First-principles data

crystal; space group; system; measured; method; remark; result
TaTiSi2; #10; with the lattice vectors of TiTaAl2; -; r²SCAN; -; "density of electronic states g(E) within roughly 0.2 eV on either side of the Fermi level 0.745 states/eV per atom; average vF 4.439 10⁵ m/s"
Ru5Ge; #10; +2% uniaxial deformation along [010], cell otherwise fixed; -; r²SCAN; without LO-TO splitting; top zone-centre optical mode 240 1/cm
Ca2Pd2Si; Immm; -; -; WC; -; computed E_gap 0.00 eV
HfMo3C4; Cmmm; -; -; HISS; -; computed E_gap 0.00 eV
Al4W2Nb3Ti3; #139; -; -; r²SCAN; -; volume 16.4 Å³/atom
Lu3GeSe2; #71; -; -; HSE06; without LO-TO splitting; top zone-centre optical mode 212 1/cm
NbZrSe4; #119; -; -; PBEsol; -; "c33 73.73 GPa; c44 30.68 GPa; isotropically averaged Drude plasma energy 3.044 eV; ab-plane unscreened plasma frequency 3.342 eV; Drude plasma energy ħω_p along the c axis 2.338 eV; ⟨ρλ⟩ (orientational average) 25.34 10⁻¹⁶ Ω m²"
TiPtS2Se2; P-3m1; at 6 GPa; -; HISS; -; computed E_gap 0.00 eV
InHg2AgSe4; #121; -; -; SevenNet-l3i5 (machine-learned potential); -; "Hill shear modulus 12.69 GPa; Young's modulus E in the Hill approximation 34.63 GPa; c11 53.23 GPa; c12 37.72 GPa; c13 37.73 GPa; c33 51.40 GPa"
ordered MgSe0.25Te0.75; #121; biaxial ε∥ = -1.6%, (001) plane; -; PBEsol; -; computed direct gap Eg,dir 2.183 eV
GaPdY2; #123; -; -; PBEsol; -; Debye temperature from elastic wave velocities 265.0 K
NbCsNa2O4; #121; -; -; GAM; -; volume 18.9 Å³/atom
Pb3Mg2; #166; -; -; PET-OMat-S (machine-learned potential); without LO-TO splitting; top zone-centre optical mode 189 1/cm
hexagonal diamond Si; P63/mmc; -0.5% uniaxial strain along [0001]; "unstrained Si (diamond type, Fd-3m): density = 2.33 g/cm³; unstrained Si (δ, hP4, P63/mmc): a = 3.8, c = 6.28 Å (metastable, decompressed from β-Si)"; r²SCAN; -; "a 3.832 Å; unit cell dimension c 6.304 Å; mass density 2.327 g/cm³; mean NN distance 2.350 Å; shortest center-to-vertex distance in the Si coordination polyhedron 2.350 Å; d_max from Si to its first coordination shell 2.361 Å"
ThSrBr6; #12; -; -; optB86b-vdW; doubtful: it includes the strain energy of another functional's geometry; enthalpy of formation -2.16 eV atom⁻¹
Nb2Hf2C3N; #47; -; -; HSE06; -; enthalpy of formation -1.03 eV atom⁻¹
Ga2W; #63; -; -; MS-B86bl; -; density of electronic states g(E) within roughly 0.2 eV on either side of the Fermi level 0.249 states/eV per atom
BiBaO2I; #107; +6.75% [100]/[001] shear strain; -; PBEsol; -; "E_strain 5.181 meV per atom; τ 1.020 GPa"
Mn2V; #139; -; -; PET-OMat-S (machine-learned potential); without LO-TO splitting; top zone-centre optical mode 313 1/cm
PbSrBa2Te4; #10; -; -; PET-MAD-S 1.6 (machine-learned potential); -; bulk modulus K 35 GPa
zinc-blende indium(III) nitride; -; uniaxial strain ∥ [110]: +2%; unstrained InN (P63mc): volume = 15.39 Å³/atom (diffraction); WC; -; volume 16.0 Å³/atom
Ni3ZnY2; #166; -; -; rVV10; -; density of electronic states g(E) within roughly 0.2 eV on either side of the Fermi level 0.701 states/eV per atom
AgInTe2; P-4m2; -; AgInTe2 (I-42d): volume = 33.02 Å³/atom (diffraction); PBEsol; -; volume 33.0 Å³/atom
NaSrBa2; #99; -; -; HISS; -; computed E_gap 0.00 eV
GaSiO3; #162; -; -; PBEsol; -; enthalpy of formation -2.39 eV atom⁻¹
TaAgNiCu; I-4m2; -; -; r2SCAN+rVV10; -; "density of electronic states g(E) within roughly 0.2 eV on either side of the Fermi level 0.926 states/eV per atom; average vF 2.033 10⁵ m/s"
CdAg2GeS3Se; #8; -; -; HSE06; without LO-TO splitting; top zone-centre optical mode 375 1/cm
hexagonal GaInO3; -; biaxial ε∥ = +1.6%, (11-20) plane; -; r²SCAN; -; "E_strain 4.930 meV per atom; average in-plane normal stress (+ tensile, − compressive) 4.572 GPa"
Cu5YAs; #123; -; -; HSE06; -; computed E_gap 0.00 eV
YScIn2N4; R-3m; -; -; MVS; -; hole conductivity effective mass (directional harmonic mean) 0.642 m_e
ordered Ta5Si0.5Ge0.5; #12; -; -; PBEsol; doubtful: a label or description may not fit the structure that was computed; mixing enthalpy with respect to Cmmm Ta5Ge and Cmmm Ta5Si 1.039 meV per atom
YFI2; P63/mmc; -3% biaxial strain in the (11-20) plane; -; r2SCAN+D3(BJ)-ATM; -; computed E_gap 2.87 eV